Simulation summary

hexagonal barium titanium sulfide (No. 194) by r2SCAN → theoretical Eg 0.00 eV; vs measured: band gap = 0.27 eV (lowest infrared absorption edge)
C8H5N5 (No. 2) by r2SCAN+rVV10 → theoretical Eg 3.55 eV